DFT results

Crystal & Space group & Method & Remark & Result & experiment \\
\hline
Sb2SBr4 & P1 & r²SCAN+rVV10 & - & calculated least direct gap 2.54 eV & - \\
BaThS$_3$ & No. 62 & DFT-HSE06 & - & calculated least direct gap 2.45 eV; calculated band gap with spin-orbit coupling 2.38 eV & - \\
VTe & No. 129 & DFT-HSE06 & - & calculated least direct gap 0.74 eV & - \\
Sc$_3$AlO$_6$ & No. 146 & DFT-HSE06 & - & calculated least direct gap 6.39 eV; density 3.98 g/cm³; energy above competing phases 72 meV/atom & - \\
Mo$_2$SiS$_6$ & No. 35 & DFT-HSE06 & - & calculated least direct gap 2.39 eV; calculated band gap with spin-orbit coupling 2.29 eV & - \\
W$_3$TeS$_5$ & No. 157 & DFT-HSE06 & - & calculated least direct gap 1.18 eV; calculated band gap with spin-orbit coupling 1.12 eV & - \\
BaHfSeS2 & Pnma & DFT-HSE06 & - & calculated least direct gap 1.48 eV; calculated band gap with spin-orbit coupling 1.43 eV & - \\
Na4CaPbIn2SeS7 & Pm & DFT-HSE06 & - & calculated least direct gap 0.80 eV; calculated band gap with spin-orbit coupling 0.54 eV & - \\
CaBe8N6 & C2/m & r²SCANh & - & calculated least direct gap 4.02 eV; density 2.94 g/cm³; energy above competing phases 60 meV/atom & - \\
CsNaSi$_2$ & No. 142 & DFT-HSE06 & - & calculated least direct gap 1.64 eV; calculated band gap with spin-orbit coupling 1.47 eV & - \\
Ag$_4$PbMg$_7$Ga$_4$Se$_{16}$ & No. 1 & HSEsol & - & calculated least direct gap 2.19 eV; calculated band gap with spin-orbit coupling 1.57 eV; density 4.76 g/cm³; energy above competing phases 51 meV/atom & - \\
KSnP & No. 186 & DFT-HSE06 & - & calculated least direct gap 1.47 eV; calculated band gap with spin-orbit coupling 1.46 eV & - \\
BaZnOTe & No. 63 & DFT-HSE06 & - & calculated least direct gap 2.54 eV; calculated band gap with spin-orbit coupling 2.29 eV & - \\
black dioptase (CuSiO$_3$) & - & DFT-HSE06 & - & calculated least direct gap 4.31 eV & band gap = 3.52 eV (dehydrated dioptase, powder, 300 K, UV-VIS reflectance) \\
Lu$_3$Sb$_5$O$_{12}$ & No. 217 & DFT-HSE06 & - & calculated least direct gap 4.24 eV; calculated band gap with spin-orbit coupling 4.20 eV & - \\
YAgHfSe4 & P4122 & DFT-HSE06 & - & calculated least direct gap 1.56 eV; calculated band gap with spin-orbit coupling 1.42 eV; density 6.10 g/cm³; energy above competing phases -4 meV/atom & - \\
BaSr$_5$O$_6$ & No. 12 & DFT-HSE06 & - & calculated least direct gap 4.44 eV; calculated band gap with spin-orbit coupling 4.41 eV & - \\
In$_2$GaBAs$_4$ & No. 82 & DFT-HSE06 & - & calculated least direct gap 1.21 eV; calculated band gap with spin-orbit coupling 1.09 eV; density 5.63 g/cm³; energy above competing phases 111 meV/atom & - \\
Gd$_4$NiHf$_2$O$_{12}$ & No. 2 & DFT-HSE06 & - & calculated least direct gap 2.39 eV & - \\
Cu2GeI4 & P-3m1 & DFT-r2SCAN & - & calculated least direct gap 1.57 eV & - \\
Na$_{13}$Nb$_4$O$_{17}$ & No. 2 & DFT-HSE06 & - & calculated least direct gap 2.98 eV & - \\
DyKO2 & R-3m & DFT-HSE06 & 4f levels left out & calculated least direct gap 5.60 eV; calculated band gap with spin-orbit coupling 5.48 eV & - \\
Nd$_6$Mg$_3$GeSe$_{14}$ & No. 143 & DFT-HSE06 & 4f levels left out & calculated least direct gap 2.49 eV & - \\
Mn$_5$Ge$_4$O$_{18}$ & No. 12 & DFT-HSE06 & - & calculated least direct gap 3.01 eV & - \\